Calculated properties

According to DFT (r2SCAN), Bi4O4TeS in Cmmm, orthorhombic has a lattice constant a of 5.544 Å, a lattice constant b of 12.46 Å, a lattice constant c of 5.545 Å, a density of 9.189 g/cm³ and a mean distance to the nearest neighbour of 2.526 Å.
According to DFT (r2SCAN), Pt3Ti2ZrSi3 in P3m1, trigonal (+1% isotropic strain within the (0001) plane) has a lattice constant a of 4.243 Å, a lattice constant c of 10.26 Å, a density of 8.888 g/cm³, a mean distance to the nearest neighbour of 2.535 Å, a shortest distance from Zr to its first shell of neighbours of 2.627 Å and a longest distance from Zr to its first shell of neighbours of 2.662 Å.
According to DFT (r2SCAN), Al2In2P3As in R3m, rhombohedral has a lattice constant a of 4.051 Å, a lattice constant c of 39.90 Å, a density of 3.965 g/cm³ and a mean distance to the nearest neighbour of 2.444 Å.
At the DFT (r2SCAN) level, Bi2Ni2LaMg in P-3m1, trigonal shows a lattice constant a of 4.478 Å, a lattice constant c of 7.454 Å, a density of 8.963 g/cm³ and a mean distance to the nearest neighbour of 2.784 Å.
According to hybrid DFT (HSE06), Cu3N in Pm-3m has a lattice constant a of 3.818 Å, a density of 6.105 g/cm³ and a mean distance to the nearest neighbour of 1.909 Å. Experiment gives it a = 3.807 Å (ReO3 type) and a density of 5.84 g/cm³ (D0_9).
At the DFT (r2SCAN) level, Fr6H2BrCl3 in Cm, monoclinic shows a lattice constant a of 25.95 Å, a lattice constant b of 4.943 Å, a lattice constant c of 8.566 Å, a density of 4.888 g/cm³, a mean distance to the nearest neighbour of 3.454 Å and a β of the conventional cell of 109.3 °.
According to DFT (r2SCAN), Al2Fe7 in P-3m1, trigonal (+3.6% isotropic strain within the (0001) plane) has a lattice constant a of 4.244 Å, a lattice constant c of 7.385 Å, a density of 6.414 g/cm³, a mean distance to the nearest neighbour of 2.420 Å, a shortest distance from Fe to its first shell of neighbours of 2.380 Å and a longest distance from Fe to its first shell of neighbours of 2.981 Å.
At the DFT (r2SCAN) level, PbSiGe6 in I-4 shows a lattice constant a of 5.797 Å, a lattice constant c of 11.59 Å, a density of 5.722 g/cm³, a mean distance to the nearest neighbour of 2.474 Å, a shortest distance from Pb to its first shell of neighbours of 2.674 Å and a longest distance from Pb to its first shell of neighbours of 2.674 Å.
At the DFT (r2SCAN) level, CdMgTe2 in P-4m2, tetragonal (pressure: 1.5 GPa) shows a lattice constant a of 4.559 Å, a lattice constant c of 6.402 Å, a density of 4.892 g/cm³, a mean distance to the nearest neighbour of 2.773 Å, a shortest distance from Mg to its first shell of neighbours of 2.760 Å and a longest distance from Mg to its first shell of neighbours of 2.760 Å.
According to r2SCAN+D3(BJ), Ga4Te3Se in P3m1, trigonal (pressure: 3 GPa) has a lattice constant a of 3.923 Å, a lattice constant c of 15.96 Å, a density of 5.783 g/cm³, a mean distance to the nearest neighbour of 2.487 Å, a shortest distance from Te to its first shell of neighbours of 2.608 Å and a longest distance from Te to its first shell of neighbours of 2.611 Å.
According to DFT (r2SCAN), AlB2P2As in I-4m2, tetragonal (+1% isotropic strain within the (001) plane) has a lattice constant a of 3.485 Å, a lattice constant c of 15.13 Å, a density of 3.352 g/cm³, a mean distance to the nearest neighbour of 2.101 Å, a shortest distance from Al to its first shell of neighbours of 2.310 Å and a longest distance from Al to its first shell of neighbours of 2.310 Å.
According to hybrid DFT (HSE06), Be3CdS3Se in Pmm2, orthorhombic (-1.5% strain applied along the [100] axis) has a lattice constant a of 3.557 Å, a lattice constant b of 3.614 Å, a lattice constant c of 10.72 Å, a density of 3.790 g/cm³, a mean distance to the nearest neighbour of 2.187 Å and a shortest distance from Cd to its first shell of neighbours of 2.499 Å.
At the DFT (r2SCAN) level, Mg2BaSeS2 in Immm, orthorhombic (+1.5% strain applied along the [001] axis) shows a lattice constant a of 4.123 Å, a lattice constant b of 5.252 Å, a lattice constant c of 13.50 Å, a density of 3.737 g/cm³, a mean distance to the nearest neighbour of 2.668 Å and a shortest distance from S to its first shell of neighbours of 2.507 Å.
According to hybrid DFT (HSE06), ZnCd4SeTe4 in I-4m2, tetragonal (-0.75% isotropic strain within the (001) plane) has a lattice constant a of 4.484 Å, a lattice constant c of 32.36 Å, a density of 5.639 g/cm³, a mean distance to the nearest neighbour of 2.738 Å, a shortest distance from Cd to its first shell of neighbours of 2.687 Å and a longest distance from Cd to its first shell of neighbours of 2.825 Å.
According to DFT (r2SCAN), CsFrAt2 in P4/mmm, tetragonal (+0.8% isotropic strain within the (001) plane) has a lattice constant a of 6.785 Å, a lattice constant c of 4.740 Å, a density of 5.904 g/cm³, a mean distance to the nearest neighbour of 4.138 Å, a shortest distance from At to its first shell of neighbours of 4.138 Å and a longest distance from At to its first shell of neighbours of 4.138 Å.
According to DFT (r2SCAN), GaAl2N3 in Imm2 has a lattice constant a of 3.121 Å, a lattice constant b of 9.361 Å, a lattice constant c of 4.409 Å, a density of 4.272 g/cm³, a mean distance to the nearest neighbour of 1.897 Å and a mean distance from Ga to its 4 nearest neighbours of 1.951 Å.
At the r2SCAN+D3(BJ) level, Sn2ZrS6 in R-3, rhombohedral shows a lattice constant a of 6.368 Å, a lattice constant c of 17.87 Å, a density of 4.136 g/cm³ and a mean distance to the nearest neighbour of 2.568 Å.
At the DFT (r2SCAN) level, Bi2Si2O7 in C2/m, monoclinic (pressure: 6 GPa) shows a lattice constant a of 7.048 Å, a lattice constant b of 8.643 Å, a lattice constant c of 4.714 Å, a density of 6.851 g/cm³, a mean distance to the nearest neighbour of 1.739 Å and a shortest distance from O to its first shell of neighbours of 1.612 Å.
According to DFT (r2SCAN), AuMg4 in I4/mmm has a lattice constant a of 3.352 Å, a lattice constant c of 18.20 Å, a density of 4.777 g/cm³ and a mean distance to the nearest neighbour of 2.927 Å.
According to DFT (r2SCAN), RuTa5 in C2/m, monoclinic (+1.5% strain applied along the [010] axis) has a lattice constant a of 10.26 Å, a lattice constant b of 3.292 Å, a lattice constant c of 6.468 Å, a density of 16.17 g/cm³, a mean distance to the nearest neighbour of 2.785 Å and a shortest distance from Ta to its first shell of neighbours of 2.779 Å.
At the DFT (r2SCAN) level, SnPb3Te4 in P4/mmm, tetragonal shows a lattice constant a of 4.595 Å, a lattice constant c of 12.99 Å, a density of 7.569 g/cm³ and a mean distance to the nearest neighbour of 3.227 Å.
At the DFT (r2SCAN) level, AlInPAs in Pmm2, orthorhombic (-1.2% isotropic strain within the (010) plane) shows a lattice constant a of 4.022 Å, a lattice constant b of 4.131 Å, a lattice constant c of 5.722 Å, a density of 4.326 g/cm³, a mean distance to the nearest neighbour of 2.441 Å and a shortest distance from In to its first shell of neighbours of 2.545 Å.
At the hybrid DFT (HSE06) level, beta-Mo2HfO8 in C2/c, monoclinic (+1% isotropic strain within the (001) plane) shows a lattice constant a of 11.45 Å, a lattice constant b of 8.094 Å, a lattice constant c of 7.456 Å, a density of 5.713 g/cm³, a mean distance to the nearest neighbour of 1.817 Å and a shortest distance from Hf to its first shell of neighbours of 2.134 Å. Experiment gives Mo2HfO8 (C2/c) a = 11.414, b = 7.91, c = 7.439 Å (powder X-ray diffraction, on the paper's own axes).
According to hybrid DFT (HSE06), MoWO6 in R3m, rhombohedral (+2% strain applied along the [0001] axis) has a lattice constant a of 5.356 Å, a lattice constant c of 13.62 Å, a density of 5.534 g/cm³, a mean distance to the nearest neighbour of 1.755 Å, a shortest distance from Mo to its first shell of neighbours of 1.747 Å and a longest distance from Mo to its first shell of neighbours of 1.747 Å.